Computed values

When monoclinic Ga$_{2}$InV$_{3}$O$_{9}$ (P2$_{1}$, No. 4) is calculated with DFT (r2SCAN), the net magnetization is 0.40 Bohr magnetons per atom.
When rhombohedral GaCrCo$_{2}$O$_{6}$ (R3, No. 146) is calculated with PBEsol+SOC, the net magnetization is 0.30 Bohr magnetons per atom.
When rhombohedral Ni$_{3}$Fe$_{2}$Mn$_{2}$ (R3m, No. 160) is calculated with DFT (r2SCAN), the net magnetization is 1.92 Bohr magnetons per atom.
When hexagonal Mn$_{6}$ZrGe$_{6}$ (P6/mmm, No. 191) (spins parallel) is calculated with rVV10, the net magnetization is 0.92 Bohr magnetons per atom.
When tetragonal VCs$_{2}$Cl$_{5}$Br (I4mm, No. 107) is calculated with MS-B86bl, the net magnetization is 0.11 Bohr magnetons per atom.
We ran r²SCAN+rVV10 on tetragonal Ni$_{4}$Cu$_{4}$Ru (I4/mmm, No. 139) and found that its net magnetization is 0.49 Bohr magnetons per atom.
When BaEuCu2Se2F2 (P4mm) (-1% biaxial strain in the (001) plane) is calculated with hybrid DFT (HSE06), the net magnetization is 0.88 Bohr magnetons per atom.
When tetragonal Ni$_{6}$SnMn (P4/mmm, No. 123) is calculated with WC, the net magnetization is 0.60 Bohr magnetons per atom.
We ran DFT (PBEsol) on orthorhombic Ni$_{4}$Pd$_{3}$Fe (Immm, No. 71) and found that its net magnetization is 0.85 Bohr magnetons per atom.
We ran PBEsol+SOC on cubic AuCr$_{3}$ (Pm$\bar{3}$n, No. 223) (on the lattice of V3Au) and found that its net magnetization is 0.00 Bohr magnetons per atom.
When tetragonal USbS (I4/mmm, No. 139) is calculated with HISS, the net magnetization is 0.83 Bohr magnetons per atom.
We ran DFT (PBEsol) on orthorhombic PtFe$_{8}$Mn (Cmmm, No. 65) and found that its net magnetization is 2.18 Bohr magnetons per atom.
When tetragonal SnFeCa (P4/nmm, No. 129) is calculated with DFT (r2SCAN), the net magnetization is 0.98 Bohr magnetons per atom.
When orthorhombic CoMnB$_{2}$ (Pmc2$_{1}$, No. 26) (at 6 GPa) is calculated with DFT-LDA, the net magnetization is 0.17 Bohr magnetons per atom. Experimentally, Co0.5Mn0.5B (alloy, Pnma) at ambient pressure has a saturation moment per atom of 0.4245 μB (VSM).
We ran DFT-LDA on triclinic C$_{20}$H$_{12}$N$_{4}$NiS$_{8}$ (P$\bar{1}$, No. 2) and found that its net magnetization is 0.01 Bohr magnetons per atom.
We ran DFT (PBEsol) on rhombohedral CuNiF$_{6}$ (R$\bar{3}$, No. 148) and found that its net magnetization is 0.12 Bohr magnetons per atom.
We ran vdW-DF-C09 on Cs2VBr4I2 (I4/mmm) (remark: doubtful: the cells may be in different spin or electronic states, so their differences needn't come from the stated change) and found that its net magnetization is 0.11 Bohr magnetons per atom.
We ran GAM on cubic SnCrSrBaO$_{6}$ (F$\bar{4}$3m, No. 216) and found that its net magnetization is 0.20 Bohr magnetons per atom.
We ran hybrid DFT (HSE06) on trigonal ZnCo$_{3}$Mn$_{5}$Ta$_{3}$ (P3m1, No. 156) and found that its net magnetization is 0.94 Bohr magnetons per atom.
When orthorhombic OsCl$_{4}$ (Cmmm, No. 65) is calculated with rev-vdW-DF2, the net magnetization is 0.00 Bohr magnetons per atom.
We ran DFT (r2SCAN) on AuCu3InDy (R3m, #160) and found that its net magnetization is 0.82 Bohr magnetons per atom.
When orthorhombic MnCdOS (Pmmn, No. 59) (spins up-up-down-down) is calculated with hybrid DFT (HSE06), the net magnetization is 0.00 Bohr magnetons per atom.
When orthorhombic ReTiV$_{2}$S$_{8}$ (Pmm2, No. 25) is calculated with rVV10, the net magnetization is 0.10 Bohr magnetons per atom.
When tetragonal Cu$_{2}$USi$_{2}$ (P4/nmm, No. 129) (+2% biaxial strain in the (100) plane) is calculated with DFT (PBEsol), the net magnetization is 0.45 Bohr magnetons per atom. Experiment gives unstrained Cu2USi2 (I4/mmm) a saturation moment per atom of 0.31 μB (single crystal, 4.2 K, magnetisation).
When tetragonal SnAgMn$_{2}$Te$_{4}$ (I$\bar{4}$2m, No. 121) (on the lattice of Mn2AgSnSe4) is calculated with DFT (r2SCAN) (remark: doubtful), the net magnetization is 0.00 Bohr magnetons per atom.
When L12 Pd$_{3}$Fe (at 5 GPa) is calculated with DFT (PBEsol), the net magnetization is 1.07 Bohr magnetons per atom. In the lab, Pd3Fe (Cu3Au type, Pm-3m) at ambient pressure shows a saturation moment per atom of 1.1 μB (polycrystal, atomically ordered, extrapolated to 0 K, magnetisation).
We ran DFT (PBEsol) on NiPt3 (P4/nmm) and found that its net magnetization is 0.20 Bohr magnetons per atom.
When hexagonal Mn$_{3}$S$_{2}$Te (P6$_{3}$mc, No. 186) is calculated with DFT (r2SCAN), the net magnetization is 2.50 Bohr magnetons per atom.
When cubic GaPu (Pm$\bar{3}$m, No. 221) is calculated with hybrid DFT (HSE06), the net magnetization is 2.72 Bohr magnetons per atom.
When L10 NiFe (P4/mmm) is calculated with LDA+SOC (remark: not the ground state), the net magnetization is 0.00 Bohr magnetons per atom. As measured, Fe0.5Ni0.5 (alloy, Fm-3m) has a saturation moment per atom of 1.56 μB (single crystal, 300 K, disordered, volume magnetization).
We ran HSE03 on tetragonal CuGd$_{2}$O$_{4}$ (I4/mmm, No. 139) and found that its net magnetization is 1.99 Bohr magnetons per atom.
We ran rMS-RPBEl on tetragonal CoUP$_{2}$ (P4/nmm, No. 129) and found that its net magnetization is 0.55 Bohr magnetons per atom.